First-principles data

## ordered Mg0.5Zn0.5O [#156]
PBE+D3(BJ) results
calculated minimum direct band gap: 1.777 eV
experiment: Mg0.5Zn0.5O (alloy, P63mc): band gap 4.5 eV (film)

## cubic BaO3Zr [#221], +2.25% [001] uniaxial strain
mBJ results
calculated minimum direct band gap: 4.352 eV
experiment: unstrained BaO3Zr (cubic perovskite, Pm-3m): smallest direct gap 4.86 eV (UV-visible transmittance)

## AgCuS [Cmcm], -3.6% biaxial strain in the (010) plane, other dimensions held
HSE06 results
remark: doubtful: the step to a band edge, which was taken from another method's bands, may not hold here
calculated minimum direct band gap: 0.798 eV
experiment: unstrained AgCuS (room-temperature orthorhombic (beta), Cmc21): band gap 1.25 eV (powder, 300 K, diffuse reflectance)

## SeZn
PBE0@PBE results
calculated minimum direct band gap: 3.177 eV
experiment: band gap 2.67 eV (300 K, direct)

## α-quartz-type AsBO4
HSE06@PBE results
calculated minimum direct band gap: 6.565 eV

## Ge2S5Sc2 [#164]
optB88-vdW results
calculated minimum direct band gap: 1.159 eV

## Hf2Li6O7 [#15]
HSE06@PBE results
calculated minimum direct band gap: 5.941 eV

## KNbO3 [Pm-3m]
GW (G0W0@PBE) results
calculated minimum direct band gap: 3.199 eV

## ordered Al0.75Ga0.25Sb [#215], (001) in-plane biaxial strain of -1%
HSE06@PBE results
calculated minimum direct band gap: 1.249 eV

## ordered In0.75Al0.25N [#6], (001) in-plane biaxial strain of +1.5%
HSE06@PBE results
calculated minimum direct band gap: 1.289 eV

## Ge3SSeTe [#8], +0.8% [001] uniaxial strain
optB88-vdW results
remark: doubtful: the gap is so narrow that the bands may be crossed or inverted
calculated minimum direct band gap: 0.126 eV

## Al2GaN4Sc [#111]
PBEsol0 results
calculated minimum direct band gap: 5.429 eV

## ordered PbS0.75Te0.25 [#166]
r2SCAN results
calculated minimum direct band gap: 0.799 eV

## BeCdSSe [#160]
GLLB-SC results
calculated minimum direct band gap: 3.392 eV

## YScN2 [P4/mmm]
HSE06 results
calculated minimum direct band gap: 0.957 eV

## AlGa2InO6 [#146], (0001) in-plane biaxial strain of -0.5%
PBE results
calculated minimum direct band gap: 2.578 eV

## ideal β-cristobalite GeO2 [Fd-3m]
HSE06@PBE results
calculated minimum direct band gap: 4.652 eV
experiment: GeO2 (rutile, P42/mnm): band gap 4.68 eV (10 K, optical absorption)

## ordered MoS1.5Te0.5, atomically thin sheet, biaxial in-plane strain ε = -1.5%
HSE06@PBE results
calculated minimum direct band gap: 2.087 eV

## cubic SrF2 [Fm-3m], at 2 GPa
PBE results
calculated minimum direct band gap: 7.039 eV

## rocksalt FRb [#225]
GW (G0W0@PBEsol) results
calculated minimum direct band gap: 9.164 eV
experiment: band gap 10.3 eV (NaCl structure)

## ordered Sn0.1875Si0.3125Ge0.5 [#8], Cm configuration, 50% heteroatomic pairs
HSE06 results
calculated minimum direct band gap: 0.633 eV

## In2GaAlN4 [P3m1], at 3 GPa
HSE06 results
calculated minimum direct band gap: 1.583 eV

## wurtzite MgTe, +2.4% biaxial strain in (0001), no Poisson relaxation
LDA results
calculated minimum direct band gap: 1.945 eV
experiment: unstrained MgTe (β, wurtzite, P63mc): band gap 3.49 eV (direct)

## ordered Si0.5Ge0.5 [#15], at a pressure of 0.5 GPa
HSE06@PBE results
calculated minimum direct band gap: 1.196 eV

## BiLi2NbO6 [#148], -0.75% [0001] uniaxial strain
GLLB-SC results
calculated minimum direct band gap: 3.360 eV

## orthorhombic SeSn [#62], +2.25% [010] uniaxial strain, lateral dimensions fixed
LDA (VWN) results
calculated minimum direct band gap: 0.733 eV
experiment: unstrained SeSn (Pnma): smallest direct gap 1.3 eV

## AgCuGa2Se4 [#82]
GLLB-SC results
calculated minimum direct band gap: 0.971 eV

## Al2InN3 [#186]
HSE06 results
calculated minimum direct band gap: 2.466 eV

## AuC2N2Rb [#148]
PBE0@PBE results
calculated minimum direct band gap: 5.066 eV

## LuO9Ta3 [#11], (100) in-plane biaxial strain of -2.25%
HSE06@PBE results
calculated minimum direct band gap: 5.563 eV

## Ga3InS3Se [#156], -1% [0001] uniaxial strain
r2SCAN0 results
calculated minimum direct band gap: 2.933 eV

## O3PbZr [#140]
HSE06@PBE results
calculated minimum direct band gap: 3.338 eV